Simulation summary

According to HSE, the (110) surface of zinc-blende ZnS (F-43m) (11.4 Å film) has an ionisation energy of 6.75 eV. In experiments on it, the ionisation energy is 7.5 eV ((110) face, photoemission). At the DFT-LDA level, an ultrathin sheet of monoclinic Ga4In2Se3S3 (Cm) (2-layer-thick film) (remark: doubtful) shows an ionisation energy of 6.01 eV.